formula & space group & case & method & remark & result & lab value \\
\hline
Tb$_{3}$YN$_{2}$ & P6$_{3}$/mmc & - & r²SCAN & - & V/N 21.1 Å³/atom & - \\
Hf3(BO3)4 & I-43d & - & r²SCAN & - & magnetization M 0.00 μB/atom & - \\
RbNaMgCl$_{4}$ & Pmc2$_{1}$ & - & DD-r²SCANH with spin-orbit coupling & - & bandgap difference (lowest direct − fundamental, DD-r2SCANH) 0.00 eV & - \\
(10$\bar{1}$2)-oriented ZnMoN$_{2}$ surface & P6$_{3}$mc & - & r²SCAN+rVV10 & - & surface energy σ 2.52 J/m2 & - \\
(1 1 1)-oriented Mo$_{2}$MnB$_{2}$ surface & P4/mbm & - & r²SCAN & - & surface energy σ 3.38 J/m2 & - \\
L12 La3In & Pm-3m & - & r²SCAN+rVV10 & the magnetic order is undecided & magnetization M 0.17 μB/atom & - \\
KGeNbO5 & Pna21 & - & HSE & - & calculated lowest direct bandgap 5.10 eV; calculated fundamental gap including spin–orbit effects 5.07 eV & - \\
NiBe$_{3}$ & P3m1 & - & r²SCAN & - & shear modulus 138 GPa; Young's modulus (Y) 322 GPa & - \\
Ba$_{2}$YAg$_{5}$S$_{6}$ & C2/m & - & r²SCAN & - & lattice thermal conductivity κ$_{L}$ in the c direction at room temperature from the phonon BTE with the r2SCAN functional 0.51 W/m-K & - \\
BaCaTaN$_{3}$ & C2/c & - & HSE & - & calculated lowest direct bandgap 3.08 eV & - \\
HfMn & Pm$\bar{3}$m & - & r²SCAN & - & formation energy from the elements 0.00 eV atom⁻¹ & - \\
Bi$_{2}$SeS$_{2}$ & R3m & - & HSE & - & calculated band gap 1.07 eV & - \\
Pb$_{7}$Mn$_{2}$Si$_{6}$O$_{21}$ & R$\bar{3}$ & - & HSE & - & calculated band gap 3.81 eV & - \\
Sr$_{2}$Nd$_{4}$Y$_{2}$Bi$_{4}$O$_{6}$Te & I4/mmm & - & r²SCAN & - & ΔR between polarizations at 633 nm 29 points; CIELAB a* − b* 47 & - \\
PbSb2O6-type CaSb2O6 & P-31m & carriers: electrons & PBEsol, with HSE06's band energies & - & mobility of electrons along the most favourable axis, calculated with full matrix elements 100 cm²/(V s); ab-plane electron mobility μ$_{e}$ for tetragonal, trigonal or hexagonal symmetry 100 cm²/(V s); electron mobility μ$_{n}$ parallel to c (tetragonal, trigonal or hexagonal symmetry) 66 cm²/(V s); weighted electron mobility μ(m*$_{DOS}$/m$_{e}$)^(3/2) 24 cm²/(V s); momentum relaxation time τ$_{m}$ of electrons 22 fs; abs(S) at n$_{e}$ = 10¹⁸ cm⁻³ (same model) 330 μV/K & - \\
LiZrPtIn & F-43m & - & r²SCAN+rVV10 & - & calculated density 9.93 g/cm^3; E$_{coh}$ 4.96 eV atom⁻¹ & - \\
KScO$_{2}$ & R$\bar{3}$m & - & r²SCAN & - & shear modulus 69.3 GPa; Young's modulus (Y) 172 GPa & - \\
Au$_{2}$SnSb & P6$_{3}$/mmc & - & r²SCAN & - & calculated band gap 0.00 eV & - \\
ordered Mg$_{0.2}$Cd$_{0.8}$Se & I$\bar{4}$ & - & r²SCAN+rVV10 & - & magnetization M 0.00 μB/atom & - \\
Ba3NiO4 & R-3 & - & r²SCAN+U & - & calculated density 5.99 g/cm^3; energy relative to the most stable decomposition products 30 meV/atom & - \\
Sb$_{2}$Te$_{3}$ & Pnma & - & r²SCAN+rVV10 & - & V/N 33.4 Å³/atom & Sb2Te3 (R-3m): volume = 31.24 Å³/atom (diffraction) \\
TlYTe$_{4}$ & I4/mcm & - & r²SCAN & - & incompressibility 33 GPa & - \\
LiBe$_{3}$Al$_{4}$B$_{4}$ & P$\bar{4}$3m & - & r²SCAN & - & V/N 10.5 Å³/atom & - \\
HfSe$_{4}$ & P2$_{1}$/m & - & rev-vdW-DF2 & - & formation energy from the elements -0.79 eV atom⁻¹ & - \\